Computed values

N12 run on AlMg2Zn3 [R-3m], biaxial ε∥ = -1.6%, (0001) plane finished: V/N = 16 Å^3/atom
HSE12s run on CdPd6Pt3Tl2 [C2/m] finished: V/N = 16 Å^3/atom
rVV10 run on GePtSe2Te2 [P-1] finished: V/N = 25 Å^3/atom
MS1 run on kesterite AgCuS4SnZn finished: V/N = 22 Å^3/atom
PBEsol run on LiCoBr4 [I-4] finished: V/N = 29 Å^3/atom
r²SCAN run on Rh3W [P6_3/mmc] finished: V/N = 14 Å^3/atom [experiment: volume = 14.00 Å³/atom (diffraction)]
r²SCAN run on Ge2O6ScTa [Amm2] finished: V/N = 13 Å^3/atom
HSE06 run on Cd2HgS2Se [R3m] finished: V/N = 27 Å^3/atom
r²SCAN run on Co4Cr3Ge2 [P-3m1] (remark: doubtful) finished: V/N = 12 Å^3/atom
HSE06 run on Cd3Mg2S3Te2 [R3m], uniaxial strain ε = -0.8% along [11-20] finished: V/N = 28 Å^3/atom
r²SCAN run on B4PSb3 [R3m] finished: V/N = 16 Å^3/atom
PBEsol run on AlAs2Ga3InSb3 [Cm] finished: V/N = 27 Å^3/atom
HISS+SOC run on CdSe3TeZn3 [Pmm2], uniaxial strain ε = +2.4% along [010] finished: V/N = 26 Å^3/atom
HSE06 run on GePtV [P2_1/m], biaxial ε∥ = +4.5%, (100) plane finished: V/N = 15 Å^3/atom
PBEsol run on Li2Pb2Se3 [C2/m] finished: V/N = 25 Å^3/atom
TM run on CuP2Y [I-4m2] finished: V/N = 17 Å^3/atom [experiment: CuP2Y (Cmme): volume = 17.13 Å³/atom (diffraction)]
PBEsol run on magnesium oxide (MgO) [I4/m] finished: V/N = 14 Å^3/atom [experiment: MgO (Fm-3m): volume = 9.34 Å³/atom (diffraction)]
PBEsol run on B3Ba4N6Na [Im-3m] finished: V/N = 17 Å^3/atom [experiment: volume = 17.72 Å³/atom (diffraction)]
r²SCAN run on BrF4I3Rb4 [Amm2], uniaxial strain ε = +0.5% along [001] finished: V/N = 30 Å^3/atom
PET-MAD-S 1.6 (machine-learned potential) run on AuPd3 [I4/mmm] finished: V/N = 16 Å^3/atom
rVV10 run on Si3Sn5 [Amm2] finished: V/N = 30 Å^3/atom
HSE06 run on Mg2O4Pd [Cmmm] finished: V/N = 11 Å^3/atom
PBEsol run on BaCa3Se4 [P4/mmm] finished: V/N = 28 Å^3/atom
r2SCAN+rVV10 run on C3PbSi3Sn [Pm], biaxial ε∥ = +1%, (001) plane finished: V/N = 16 Å^3/atom
PET-OMAD-S (machine-learned potential) run on Ba2Ga2NbO10Ta [P-1], biaxial ε∥ = +2.4%, (001) plane finished: V/N = 15 Å^3/atom
r2SCAN+SOC run on BaZnAg3 [I4mm] finished: V/N = 24 Å^3/atom
WC run on cadmoselite (cadmium selenide), at 0.5 gigapascals finished: V/N = 28 Å^3/atom [experiment: CdSe (P63mc) at ambient pressure: volume = 28.05 Å³/atom (diffraction)]
PET-OMAD-S (machine-learned potential) run on Al2AsSb [P-4m2], -2.4% biaxial strain in the (001) plane finished: V/N = 25 Å^3/atom
r2SCAN+rVV10 run on CdCo2O3 [P3m1] (remark: not the ground state) finished: V/N = 13 Å^3/atom
LDA run on ScAuAg2 [P4mm] finished: V/N = 17 Å^3/atom
MACE-MPA-0 (machine-learned potential) run on I4InK2Tl [P2/m] finished: V/N = 46 Å^3/atom
PET-MAD-S 1.6 (machine-learned potential) run on CdMgSSe [I4_1md] finished: V/N = 20 Å^3/atom